First-principles data

Task: estimate the PET-OMAD-S (machine-learned potential) result for rhombohedral HgGa$_4$As$_4$S [R3m, rhombohedral].
Answer: shear modulus (Hill average) 32.54 GPa, Young's modulus (Hill average) 83.10 GPa, elastic constant C11 109.7 GPa, elastic constant C12 38.60 GPa, elastic constant C13 33.79 GPa and elastic constant C33 127.7 GPa

When ZnSe (F-43m) at ambient pressure is measured, the shear modulus is 29 GPa (polycrystal, 298 K) and the Young's modulus is 70.3 GPa (polycrystal, CVD).
Q: What does PBEsol give for wurtzite zinc(II) selenide (at 3 GPa)?
A: The shear modulus (Hill average) is 27.41 GPa, the Young's modulus (Hill average) is 73.63 GPa, the elastic constant C11 is 116.6 GPa, the elastic constant C12 is 64.05 GPa and the elastic constant C13 is 50.56 GPa.

Task: estimate the r²SCAN result for tetragonal Ba$_2$GaTaO$_6$ (barium gallium tantalum oxide) [P4/mmm, tetragonal].
Answer: shear modulus (Hill average) 105.1 GPa, Young's modulus (Hill average) 259.8 GPa, elastic constant C11 331.6 GPa, elastic constant C12 107.8 GPa and elastic constant C13 103.0 GPa

Task: estimate the MACE-MPA-0 (machine-learned potential) result for Pt6SnPb5 [R32].
Answer: shear modulus (Hill average) 27.77 GPa, Young's modulus (Hill average) 75.33 GPa, highest zone-centre vibration of the computed cell 149.6 cm⁻¹, energy of mixing from PtSn and PtPb in the P63/mmc structure -1.094 meV/atom, Poisson's ratio (Hill average) 0.356 and longitudinal speed of sound in a polycrystal 2.961 km/s

Q: What does r²SCAN give for Ga2Al3P5 [C2]?
A: The shear modulus (Hill average) is 54.17 GPa, the Young's modulus (Hill average) is 135.3 GPa, the Poisson's ratio (Hill average) is 0.249, the Vickers hardness (empirical estimate) is 8.180 GPa and the longitudinal speed of sound in a polycrystal is 7.286 km/s.

Task: estimate the PET-OMat-S (machine-learned potential) result for Lu4C2SbAs [P-6m2].
Answer: shear modulus (Hill average) 51.51 GPa, Young's modulus (Hill average) 130.0 GPa, elastic constant C11 151.0 GPa, elastic constant C12 62.36 GPa, elastic constant C13 54.33 GPa and elastic constant C33 174.2 GPa

Q: What does PBEsol give for monoclinic Al$_5$InSbAs$_5$ [Cm, monoclinic]?
A: The shear modulus (Hill average) is 30.83 GPa, the Young's modulus (Hill average) is 78.88 GPa, the highest zone-centre vibration of the computed cell is 372.1 cm⁻¹, the energy of mixing from In6SbAs5 and Al6SbAs5 in the Cm structure is 6.036 meV/atom, the Poisson's ratio (Hill average) is 0.279 and the Vickers hardness (empirical estimate) is 4.656 GPa.

Q: What does PET-OMat-S (machine-learned potential) give for trigonal W$_5$MoN$_6$ (tungsten molybdenum nitride) [P3m1, trigonal]?
A: The shear modulus (Hill average) is 81.61 GPa, the Young's modulus (Hill average) is 223.9 GPa, the elastic constant C11 is 376.2 GPa, the elastic constant C12 is 232.9 GPa, the elastic constant C13 is 194.2 GPa and the elastic constant C33 is 690.8 GPa.

Task: estimate the PBEsol result for monoclinic Sr$_2$ScSbO$_6$ [C2/m, monoclinic].
Answer: shear modulus (Hill average) 74.60 GPa, Young's modulus (Hill average) 192.9 GPa, Poisson's ratio (Hill average) 0.293, longitudinal speed of sound in a polycrystal 6.749 km/s and transverse speed of sound in a polycrystal 3.651 km/s

Q: What does PBEsol give for orthorhombic ordered PbS$_{0.25}$Se$_{0.75}$ [Pmmm, orthorhombic]?
A: The shear modulus (Hill average) is 30.26 GPa, the Young's modulus (Hill average) is 76.77 GPa, the Poisson's ratio (Hill average) is 0.268, the longitudinal speed of sound in a polycrystal is 3.411 km/s, the transverse speed of sound in a polycrystal is 1.919 km/s and the elastic Debye temperature is 210.0 K.

Q: What does rVV10 give for triclinic Cu$_2$TeI$_2$Br$_4$ [P$\bar{1}$, triclinic]?
A: The shear modulus (Hill average) is 7.28 GPa, the Young's modulus (Hill average) is 19.36 GPa, the highest zone-centre vibration of the computed cell is 189.6 cm⁻¹, the energy of mixing from Cu2TeBr6 and Cu2TeI6 in the R-3 structure is 3.447 meV/atom and the Poisson's ratio (Hill average) is 0.330.

Task: estimate the PBEsol result for cubic LaY$_3$P$_4$ (lanthanum yttrium phosphide) [Pm$\bar{3}$m, cubic].
Answer: shear modulus (Hill average) 56.83 GPa, Young's modulus (Hill average) 139.8 GPa, highest zone-centre vibration of the computed cell 290.8 cm⁻¹, energy of mixing from LaP and YP in the Fm-3m structure 37.86 meV/atom, Poisson's ratio (Hill average) 0.230 and longitudinal speed of sound in a polycrystal 5.848 km/s

Q: What does MACE-MPA-0 (machine-learned potential) give for hexagonal intermetallic Nb$_4$Au$_3$ [P6/mmm, hexagonal]?
A: The shear modulus (Hill average) is 66.69 GPa, the Young's modulus (Hill average) is 179.1 GPa, the elastic constant C11 is 297.1 GPa, the elastic constant C12 is 166.4 GPa, the elastic constant C13 is 121.7 GPa and the elastic constant C33 is 294.8 GPa.

Q: What does MACE-MPA-0 (machine-learned potential) give for Z phase (TaCrN)?
A: The shear modulus (Hill average) is 122.5 GPa, the Young's modulus (Hill average) is 318.9 GPa, the elastic constant C11 is 502.0 GPa, the elastic constant C12 is 231.4 GPa, the elastic constant C13 is 167.8 GPa and the elastic constant C33 is 339.4 GPa.

Q: What does SevenNet-l3i5 (machine-learned potential) give for Ta3W2Ru [P4/mmm]?
A: The shear modulus (Hill average) is 46.75 GPa, the Young's modulus (Hill average) is 131.6 GPa, the elastic constant C11 is 279.4 GPa, the elastic constant C12 is 218.2 GPa, the elastic constant C13 is 212.7 GPa and the elastic constant C33 is 278.3 GPa.

Q: What does MACE-MPA-0 (machine-learned potential) give for tetragonal La$_6$MnZnN$_2$ (lanthanum manganese zinc nitride) [I4/mmm, tetragonal]?
A: The shear modulus (Hill average) is 23.93 GPa, the Young's modulus (Hill average) is 62.23 GPa, the highest zone-centre vibration of the computed cell is 284.1 cm⁻¹, the Poisson's ratio (Hill average) is 0.300, the longitudinal speed of sound in a polycrystal is 3.562 km/s and the transverse speed of sound in a polycrystal is 1.904 km/s.

Task: estimate the MACE-MPA-0 (machine-learned potential) result for rhombohedral CsKScInCl$_6$ [R3, rhombohedral].
Answer: shear modulus (Hill average) 6.21 GPa, Young's modulus (Hill average) 16.46 GPa, highest zone-centre vibration of the computed cell 254.3 cm⁻¹, energy of mixing from Cs2ScInCl6 and K2ScInCl6 in the R-3 structure 3.788 meV/atom, Poisson's ratio (Hill average) 0.326 and longitudinal speed of sound in a polycrystal 2.986 km/s

Q: What does PET-OMAD-S (machine-learned potential) give for Ta2Nb3W [Cmmm]?
A: The shear modulus (Hill average) is 28.66 GPa, the Young's modulus (Hill average) is 81.46 GPa, the highest zone-centre vibration of the computed cell is 216.3 cm⁻¹, the energy of mixing from Nb5W and Ta5W in the Cmmm structure is 5.090 meV/atom, the Poisson's ratio (Hill average) is 0.421 and the longitudinal speed of sound in a polycrystal is 3.989 km/s.

Q: What does SevenNet-0 (machine-learned potential) give for CuAuMg6Zn4 [Imm2]?
A: The shear modulus (Hill average) is 10.15 GPa, the Young's modulus (Hill average) is 28.57 GPa, the highest zone-centre vibration of the computed cell is 261.4 cm⁻¹, the Poisson's ratio (Hill average) is 0.407, the longitudinal speed of sound in a polycrystal is 3.523 km/s and the transverse speed of sound in a polycrystal is 1.392 km/s.

Q: What does PET-OMAD-S (machine-learned potential) give for cubic intermetallic ScAgZnAl [F$\bar{4}$3m, cubic]?
A: The shear modulus (Hill average) is 30.92 GPa, the Young's modulus (Hill average) is 83.57 GPa, the elastic constant C11 is 111.5 GPa, the elastic constant C12 is 84.83 GPa, the elastic constant C44 is 53.75 GPa and the Poisson's ratio (Hill average) is 0.351.

Q: What does PET-OMat-S (machine-learned potential) give for orthorhombic SrCaIr$_2$Fe$_2$Si$_4$ [C222, orthorhombic]?
A: The shear modulus (Hill average) is 71.43 GPa, the Young's modulus (Hill average) is 172.9 GPa, the Poisson's ratio (Hill average) is 0.211, the longitudinal speed of sound in a polycrystal is 5.187 km/s, the transverse speed of sound in a polycrystal is 3.140 km/s and the elastic Debye temperature is 402.9 K.

Q: What does PET-MAD-S 1.6+D3(BJ) (machine-learned potential) give for Ag2CdGeSeS3 [Cm, No. 8]?
A: The shear modulus (Hill average) is 13.54 GPa, the Young's modulus (Hill average) is 37.27 GPa, the highest zone-centre vibration of the computed cell is 365.9 cm⁻¹, the energy of mixing from Ag2CdGeS4 and Ag2CdGeSe4 in the I-42m structure is -0.221 meV/atom, the Poisson's ratio (Hill average) is 0.376 and the longitudinal speed of sound in a polycrystal is 3.641 km/s.

Task: estimate the PBEsol result for Y3TaS7 [Cmcm].
Answer: shear modulus (Hill average) 32.78 GPa, Young's modulus (Hill average) 86.91 GPa, Poisson's ratio (Hill average) 0.326, longitudinal speed of sound in a polycrystal 5.289 km/s and transverse speed of sound in a polycrystal 2.690 km/s

Task: estimate the MACE-MPA-0 (machine-learned potential) result for YHfCu4Al2 [P-6m2].
Answer: shear modulus (Hill average) 48.80 GPa, Young's modulus (Hill average) 125.8 GPa, elastic constant C11 176.1 GPa, elastic constant C12 76.21 GPa, elastic constant C13 65.32 GPa and elastic constant C33 138.0 GPa

Task: estimate the PET-OMat-S (machine-learned potential) result for tetragonal TiVRu$_2$Si$_4$ (titanium vanadium ruthenium silicide) [P4/mmm, tetragonal].
Answer: shear modulus (Hill average) 45.04 GPa, Young's modulus (Hill average) 124.8 GPa, elastic constant C11 249.8 GPa, elastic constant C12 140.8 GPa, elastic constant C13 152.9 GPa and elastic constant C33 239.2 GPa

When Al2Cu (I4/mcm) is measured, the shear modulus is 41.4 GPa (4.2 K, ultrasonic pulse-echo) and the Poisson's ratio is 0.34 (4.2 K, ultrasonic pulse-echo). When Al2Cu (body-centred tetragonal, I4/mcm) is measured, the Young's modulus is 105 GPa.
Q: What does PET-OMAD-S (machine-learned potential) give for fluorite-type Al$_2$Cu [Fm$\bar{3}$m, cubic]?
A: The shear modulus (Hill average) is 53.57 GPa, the Young's modulus (Hill average) is 136.1 GPa, the energy relative to the I4/mcm structure is -4.61 meV/atom, the Poisson's ratio (Hill average) is 0.271, the longitudinal speed of sound in a polycrystal is 6.406 km/s and the transverse speed of sound in a polycrystal is 3.592 km/s.

Q: What does PET-OMat-S (machine-learned potential) give for rhombohedral SrGa$_2$P$_2$ (strontium gallium phosphide) [R$\bar{3}$m, rhombohedral]?
A: The shear modulus (Hill average) is 44.53 GPa, the Young's modulus (Hill average) is 107.4 GPa, the elastic constant C11 is 128.2 GPa, the elastic constant C12 is 25.58 GPa, the elastic constant C13 is 31.53 GPa and the elastic constant C33 is 113.5 GPa.

Q: What does SevenNet-l3i5 (machine-learned potential) give for ZrTaO4F [P2221]?
A: The shear modulus (Hill average) is 59.13 GPa, the Young's modulus (Hill average) is 156.1 GPa, the highest zone-centre vibration of the computed cell is 865.9 cm⁻¹, the Poisson's ratio (Hill average) is 0.320, the longitudinal speed of sound in a polycrystal is 6.033 km/s and the transverse speed of sound in a polycrystal is 3.104 km/s.

Q: What does AM05 give for tetragonal K$_2$CaCdSb$_2$ (potassium calcium cadmium antimonide) [P$\bar{4}$m2, tetragonal]?
A: The shear modulus (Hill average) is 12.60 GPa, the Young's modulus (Hill average) is 31.55 GPa, the elastic constant C11 is 46.02 GPa, the elastic constant C12 is 9.15 GPa and the elastic constant C13 is 12.31 GPa.

Task: estimate the MACE-MPA-0 (machine-learned potential) result for tetragonal intermetallic CaIrSn [P4/nmm, tetragonal].
Answer: shear modulus (Hill average) 25.09 GPa, Young's modulus (Hill average) 64.41 GPa, elastic constant C11 93.29 GPa, elastic constant C12 20.81 GPa, elastic constant C13 35.28 GPa and elastic constant C33 77.22 GPa

Q: What does MACE-MPA-0 (machine-learned potential) give for Cs2CdSeS [Ima2]?
A: The shear modulus (Hill average) is 6.70 GPa, the Young's modulus (Hill average) is 18.02 GPa, the highest zone-centre vibration of the computed cell is 228.1 cm⁻¹, the energy of mixing from Cs2CdS2 and Cs2CdSe2 in the Ibam structure is -1.088 meV/atom, the Poisson's ratio (Hill average) is 0.345 and the longitudinal speed of sound in a polycrystal is 2.574 km/s.

Q: What does PET-OMat-S (machine-learned potential) give for hexagonal intermetallic MnCo$_5$ [P$\bar{6}$2m, hexagonal]?
A: The shear modulus (Hill average) is 98.86 GPa, the Young's modulus (Hill average) is 220.2 GPa, the elastic constant C11 is 248.9 GPa, the elastic constant C12 is 49.05 GPa, the elastic constant C13 is 8.06 GPa and the elastic constant C33 is 231.0 GPa.